First-principles data

- AgAl2S4 (I4/mmm): PET-OMat-S (machine-learned potential) lowest Γ-point phonon frequency excluding acoustic modes (imaginary reported as negative) -195.4 cm-1
- CdInAlO4 (R3m), +1.5% biaxial strain in the (0001) plane, other dimensions held: DFT (PBEsol) lowest Γ-point phonon frequency excluding acoustic modes (imaginary reported as negative) 70.85 cm-1
- L10 NiCu: EAM (force field) lowest Γ-point phonon frequency excluding acoustic modes (imaginary reported as negative) 197.4 cm-1
- hexagonal lithium iodate, +1% biaxial strain in the (0001) plane: DFT (PBE) lowest Γ-point phonon frequency excluding acoustic modes (imaginary reported as negative) 72.53 cm-1, average high-frequency dielectric constant 3.550, mean long-wavelength refractive index 1.884, Δn (n_e − n_o) -0.148 [expt.: unstrained LiIO3 (P63): electronic permittivity = 3.06 (along c, measured optical dielectric tensor), refractive index = 1.86 (single crystal); unstrained LiIO3 (α, P63): size of the birefringence = 0.15 (single crystal, approximate, no - ne)]
- InGaSSe (R3m): MACE-MPA-0+D3(BJ) (machine-learned potential) lowest Γ-point phonon frequency excluding acoustic modes (imaginary reported as negative) 54.55 cm-1
- PbAl2TiO6 (R32): MACE-MPA-0 (machine-learned potential) lowest Γ-point phonon frequency excluding acoustic modes (imaginary reported as negative) -345.1 cm-1
- Cu2O (cuprous oxide) (Pn-3m), +1.5% shear strain between [001] and [110]: rigid-ion Morse (force field) lowest Γ-point phonon frequency excluding acoustic modes (imaginary reported as negative) -35.43 cm-1
- IrCu2 (I4/mmm): DFT (PBEsol) lowest Γ-point phonon frequency excluding acoustic modes (imaginary reported as negative) 129.8 cm-1
- Sb2Se2Te (R-3m), -2% biaxial strain in the (0001) plane: PBE+D3(BJ) lowest Γ-point phonon frequency excluding acoustic modes (imaginary reported as negative) 58.10 cm-1
- GaN (gallium nitride), +1.5% uniaxial strain along [11-20]: GFN1-xTB (tight binding) lowest Γ-point phonon frequency excluding acoustic modes (imaginary reported as negative) 96.70 cm-1
- γ-triphosphorus pentanitride, at 4 GPa: DFT (PBEsol) lowest Γ-point phonon frequency excluding acoustic modes (imaginary reported as negative) 262.9 cm-1, average high-frequency dielectric constant 5.430, mean long-wavelength refractive index 2.330
- Zr3TiO8 (I-42m): DFT (PBE) lowest Γ-point phonon frequency excluding acoustic modes (imaginary reported as negative) 95.27 cm-1, average high-frequency dielectric constant 5.709, mean long-wavelength refractive index 2.389, Δn (n_e − n_o) -0.167
- BaAgBi (P63/mmc): PET-OMat-S (machine-learned potential) lowest Γ-point phonon frequency excluding acoustic modes (imaginary reported as negative) 20.89 cm-1
- FeCoC2O6 (R-3): SevenNet-l3i5 (machine-learned potential) lowest Γ-point phonon frequency excluding acoustic modes (imaginary reported as negative) 138.7 cm-1
- Cd4Mg2S5Te (P3m1): DFT (PBE) lowest Γ-point phonon frequency excluding acoustic modes (imaginary reported as negative) 25.55 cm-1
- AlNbO4 (Cmmm): DFT (PBE) lowest Γ-point phonon frequency excluding acoustic modes (imaginary reported as negative) -85.51 cm-1